Task: estimate the rev-vdW-DF2 result for a free-standing 2D crystal of ordered MoSe1.8Te0.2 (space group Cm, #8) (1L nanosheet) (remark: doubtful).
Answer: electron affinity 4.1 eV

Task: estimate the HSE06 result for Au_Ga (site 1 of 2) in hexagonal gallium(III) sulfide (space group P6_1, #169) (sublattice concentration 1/12).
Answer: calculated widest gap near the Fermi level 2.256 eV and calculated gap between filled and empty levels 2.256 eV
Experiment gives undoped Ga2S3 (monoclinic, Cc) a band gap of 3.05 eV (single crystal, 300 K, thermoreflectance).

Q: What does BEEF-vdW give for the (010) surface of MgZn2O3 (space group Cc, #9) (9.6 Å thick film) (remark: doubtful: it includes the strain energy of another functional's geometry)?
A: The surface energy is 1.2 J/m².

Task: estimate the r2SCAN+rVV10 result for In_Pd (4-fold site) in Y2Pd3RhGe4 (space group C222, #21) (sublattice concentration 1/9).
Answer: density of states within about 0.4 eV of the Fermi level 0.476 states/eV per atom

Q: What does rev-vdW-DF2 give for the (11-20) surface of CaAu2Al (space group R-3m, #166) (8.9 Å thick film) (remark: doubtful)?
A: The density of states within about 0.2 eV of the Fermi level is 0.640 states/eV per atom.

Task: estimate the HSE06 result for Ga substituting for Al in monoclinic AlNbO4 (space group C2/m) (16.7% Ga).
Answer: calculated widest gap near the Fermi level 5.214 eV and calculated gap between filled and empty levels 5.214 eV

Task: estimate the r2SCAN result for the (100) surface of LaPdBi2 (space group P4/nmm) (9.3 Å film).
Answer: calculated band gap 0.0 eV

Q: What does r2SCAN give for SrFe2NAs (space group Cmcm, #63)?
A: The elastic Debye temperature is 476.2 K.

Task: estimate the HSE06 result for P substituting for Se (next to 3 Cd and 3 Pb) in Pb4CdSe2Te3 (space group Cm) (1 in 6).
Answer: calculated widest gap near the Fermi level 0.728 eV and calculated gap between filled and empty levels 0.000 eV

Task: estimate the WC result for MgLaNi2As2 (space group P-3m1, #164).
Answer: density of states within about 0.2 eV of the Fermi level 0.515 states/eV per atom

Q: What does HSE06@PBE give for the (010) surface of ordered Mg0.5Zn0.5O (space group Pmc2_1, #26) (11.2 Å thick film)?
A: The electron affinity is 3.1 eV.

Q: What does BLYP give for the (100) surface of HfRuSi (space group Pnma, #62) (6.4 Å thick film) (remark: doubtful: it includes the strain energy of another functional's geometry)?
A: The surface energy is 2.2 J/m².

Q: What does r2SCAN give for the (101) surface of MoFe4 (space group I4/mmm, #139) (8.4 Å thick film) (remark: doubtful)?
A: The work function is 4.1 eV.

Task: estimate the r2SCAN+SOC result for H_i⁰ in NbWMo14 (space group P4/mmm, #123) (32-atom simulation cell).
Answer: density of states within about 0.4 eV of the Fermi level 0.550 states/eV per atom

Q: What does SevenNet-l3i5 (machine-learned potential) give for Mg3Y2Co2 (space group P2/m, #10)?
A: The volume is 22 Å³ per atom.

Task: estimate the r2SCAN result for H_O (next to 4 La) in pyrochlore lanthanum stannate (sublattice concentration 1/28).
Answer: substitution energy 6.5 eV

Q: What does PBEsol give for the (100) surface of ordered InAs0.2Sb0.8 (space group I-4, #82) (20.3 Å thick film)?
A: The ionization potential is 4.4 eV.

Q: What does r2SCAN+SOC give for a (100) thin film of PdPb2 (slab thickness of about 14 Å)?
A: The work function is 3.9 eV.

Task: estimate the PBEsol result for Mn_Ti in TiCo2NiSi5 (space group P3m1, #156) (sublattice concentration 1/4).
Answer: density of states within about 0.4 eV of the Fermi level 0.378 states/eV per atom, spin polarisation near the Fermi level 1.20 %, net spin moment of the cell 1.108 μB and largest spin moment on one atom 1.511 μB

Task: estimate the SevenNet-0 (machine-learned potential) result for a neutral Sb vacancy in In3GaAs3Sb (space group Pmm2) (32-atom cell, from the pure elements).
Answer: formation energy 1.2 eV

Q: What does r2SCAN give for Ta_Nb⁰ in Ta6Nb (space group R-3, #148) (35-atom simulation cell)?
A: The mean outward shift of the defect site's first shell of neighbours is 0.011 Å and the largest shift of a host atom is 0.018 Å.

Task: estimate the r2SCAN result for the (11-20) surface of BaCuSb (space group P63/mmc) (9.1 Å film).
Answer: mean distance to the nearest neighbour 2.796 Å, distance between the film's outermost nuclei 6.949 Å and shortest distance between two atoms 2.493 Å

Task: estimate the r2SCAN+D3(BJ) result for VSn2TaSe8 (space group P2/m).
Answer: mean distance from Se to its 3 nearest neighbours 2.643 Å

Task: estimate the PBEsol result for the (11-20) surface of SrPdNiZn (space group R3m, #160) (4.3 Å thick film).
Answer: surface energy 1.1 J/m²